[DFT-r2SCAN] cubic manganese hexafluorozirconate, point defect H_i^0, 32-atom supercell: net spin magnetisation per cell = 21 μ_B, maximum site-projected spin moment = 4.633 μ_B
[DFT-PBEsol] Li5Mg(11-20) [P-6m2], film thickness 9.2 Å: average distance from each atom to its closest neighbor = 2.991 angstrom, slab thickness between the outermost nuclei = 8.027 angstrom, minimum distance between any two atoms = 2.954 angstrom
[DFT (LDA)] NbBiCl [P3m1], sheet, 2 layers: electron work function = 4.1 eV
[DFT (LDA)] Na3As-type Rb3As [P63/mmc], (0001) surface, 21.8 Å film: electron work function = 2.2 eV
[EAM (force field)] Fe [Fm-3m]: VRH shear modulus G = 28.67 GPa, VRH Young's modulus = 78.59 GPa, C11 = 105.5 GPa, C12 = 98.75 GPa, C44 = 80.00 GPa, Hill-averaged Poisson ratio = 0.370 [experiment: Fe (Im-3m): Young's modulus 211.4 GPa (293 K, soft); Fe (bcc, Im-3m): shear modulus 81.6 GPa; Fe (α, bcc, Im-3m): Poisson's ratio 0.28]
[MACE-MPA-0 (machine-learned potential)] RuCoNi [P3m1] (remark: without LO-TO splitting): highest-frequency Γ mode without LO–TO splitting = 240 cm⁻¹
[DFT-PBE] ordered Ga0.5In0.5N(10-10) [R-3m], film thickness 5.4 Å: electron work function = 4.4 eV
[MACE-MPA-0 (machine-learned potential)] NiAl [P213], (001) surface, 4.6 Å film: specific surface energy = 1.8 J/m^2
[DFT-r2SCAN] ordered Si0.5Sn0.5 [F-43m]: cell volume per atom = 27 Å³/atom
[DFT-PBE] manganese dioxide [P42nm], point defect H_O, 1/24 substitution: substitution energy E_sub = 2.6 eV
[DFT-r2SCAN] Cd2SeTe [P4/nmm]: a = 4.176 angstrom, lattice constant c = 11.81 angstrom, D_calc = 6.956 g/cm³, average distance from each atom to its closest neighbor = 2.829 angstrom, minimum distance between any two atoms = 2.765 angstrom
[DFT-PBE] Al2NP(11-20) [P3m1], film thickness 10.5 Å: EA = 4.0 eV
[DFT-PBE] chalcopyrite silver gallium sulfide(110), film thickness 4.1 Å: ionization potential (IP) = 6.3 eV
[DFT-r2SCAN] In2GaAsSb2 [Imm2], (010) surface, 13.3 Å film: ionization potential (IP) = 4.6 eV
[DFT-PBE] TaWN2 [Pmc21], point defect C_N (next to 4 Ta and 2 W), with 6.25% carbon: DOS within ~0.4 eV of EF = 0.365 states/eV per atom
[DFT-PBE] ordered Ti0.5Zr0.5C(110) [P4/mmm], film thickness 11.4 Å: average distance from each atom to its closest neighbor = 2.211 angstrom, slab thickness between the outermost nuclei = 9.179 angstrom, minimum distance between any two atoms = 2.084 angstrom
[DFT-PBE] Ti2NbAl9 [C2/m]: DOS within ~0.4 eV of EF = 0.353 states/eV per atom
[r2SCAN+D4] CdHgSe2 [P3m1] (remark: doubtful: it includes the strain energy of another functional's geometry): E_f = -0.5 eV atom⁻¹
[DFT (LDA)] SnSi13 [R3], B substituting for Si (site 4 of 5), 1 in 26 (remark: doubtful: it includes the strain energy of another functional's geometry): substitution energy E_sub = 0.8 eV
[DFT (LDA)] Ga4AlP5 [R3m]: mh* (harmonic average over directions) = 0.222 m_0
[r2SCAN+D3(BJ)] C54-titanium disilicide: cell volume per atom = 14 Å³/atom [experiment: volume 14.14 Å³/atom (diffraction)]
[SevenNet-l3i5 (machine-learned potential)] monoclinic gallium oxide(100), film thickness 11.9 Å: specific surface energy = 0.4 J/m^2
[DFT-PBEsol] ordered SrHf0.5Zr0.5O3(100) [I4/m], film thickness 8.6 Å: average distance from each atom to its closest neighbor = 2.107 angstrom, slab thickness between the outermost nuclei = 7.633 angstrom, minimum distance between any two atoms = 1.921 angstrom
[DFT-r2SCAN] ScInGa2O6 [R3]: Debye temperature from elastic constants = 552.4 K